LDA run on rutile germanium dioxide (space group P4_2/mnm, #136), at 3 GPa finished: relative permittivity ε_r (electronic contribution, averaged over directions) = 4.370, polarization-averaged long-wavelength refractive index = 2.090; vs experiment: GeO2 (P42/mnm) at ambient pressure: electronic permittivity 4.4 (along c); GeO2 (crystalline, 6-coordinated Ge, P42/mnm) at ambient pressure: refractive index 2.016 (at 589 nm, mean over crystal directions if anisotropic)
GFN1-xTB (tight binding) run on GeSi2N4 (space group Pm), -2.4% biaxial strain in the (001) plane finished: direction-averaged hole mass m_h (harmonic mean) = 2.380 m_0, strain energy per atom = 11.80 meV/atom, average in-plane stress (σ_xx + σ_yy)/2 (tensile > 0) = -6.788 GPa
PBE run on YNi4Ga8 (space group I4/mmm) finished: magnetic moment per atom = 0.00 μ_B/atom
PET-OMat-S (machine-learned potential) run on WVO4 (space group Cmmm) (remark: doubtful: it relaxed to a cell whose proportions differ from the given one's by over 8%) finished: Voigt–Reuss–Hill shear modulus = 80.40 GPa, Young's modulus E in the Hill approximation = 214.0 GPa, VRH Poisson's ratio = 0.331, longitudinal sound velocity v_l (polycrystalline) = 6.645 km s⁻¹, polycrystalline shear wave velocity = 3.340 km s⁻¹, elastic-constant Debye temperature T_D = 494.4 K
PBE run on tetragonal Ti-Nb-Co-Al compound TiNbCoAl5 (space group P4/mmm, #123) finished: N(E) within ~0.2 eV of E_F = 0.677 states/eV per atom, Voigt–Reuss–Hill shear modulus = 76.77 GPa, Young's modulus E in the Hill approximation = 191.6 GPa, elastic stiffness constant C11 = 195.3 GPa, elastic stiffness constant C12 = 125.5 GPa, elastic stiffness constant C13 = 69.61 GPa
PBE run on cubic calcium cadmium cobalt oxide CaCdCo4O8 (space group F-43m, #216), +2% biaxial strain in the (001) plane, other dimensions held finished: average nearest-neighbor distance = 1.995 Å, d_min(Co–first shell) = 1.954 Å, maximum first-shell Co–neighbour separation r_max = 1.991 Å
PBEsol run on tetragonal V-Al compound V2Al5 (space group P4/mbm, #127), +0.5% uniaxial strain along [100] finished: average volume per atom = 15.5 Å3/atom
PBE run on tetragonal sodium orthovanadate (space group I-42m, #121) finished: m_e* = 2.34 m_0
PBE run on tetragonal barium strontium niobium oxide BaSrNb2O6 (space group P4/mmm, #123), +2% biaxial strain in the (100) plane finished: length of lattice vector c = 8.333 Å, volumetric mass density = 5.954 g/cm3, average nearest-neighbor distance = 2.224 Å, d_min(O–first shell) = 2.029 Å, maximum first-shell O–neighbour separation r_max = 2.117 Å, ε_⊥ (normal to the (100) plane) = -0.958 %
PW91 run on cubic Cd-Zn-Sn compound CdZn2Sn (space group F-43m, #216) (remark: doubtful: the k-mesh, or the interpolation on it, may be too coarse) finished: N(E) within ~0.2 eV of E_F = 0.344 states/eV per atom
LAK run on Ag3Sb (space group P-6m2), -2% biaxial strain in the (0001) plane (remark: doubtful) finished: N(E) within ~0.2 eV of E_F = 0.290 states/eV per atom, average Fermi velocity = 10.92 10⁵ m/s
B3LYP run on trigonal gallium aluminum nitride Ga2AlN3 (space group P3m1, #156) finished: computed minimum direct band gap = 3.977 eV; vs experiment: Ga2AlN3 (alloy, P63mc): band gap 4.09 eV (film, photoluminescence peak)
optB86b-vdW run on alpha-molybdenum disilicide (space group I4/mmm, #139), +2% biaxial strain in the (110) plane finished: computed band gap = 0.00 eV
PBE run on Al3Sb2As (space group I-4m2) finished: direction-averaged hole mass m_h (harmonic mean) = 0.172 m_0, Voigt–Reuss–Hill shear modulus = 31.66 GPa, Young's modulus E in the Hill approximation = 79.50 GPa, elastic stiffness constant C11 = 102.7 GPa, elastic stiffness constant C12 = 21.31 GPa
PBE run on tetragonal PbSiC2 (space group I-42d, #122), on the lattice of SnSiC2 finished: computed band gap = 1.60 eV
r²SCAN run on Cs2NaBiI6 (space group Fm-3m), +1.5% biaxial strain in the (111) plane, other dimensions held (remark: doubtful) finished: direction-averaged hole mass m_h (harmonic mean) = 1.062 m_0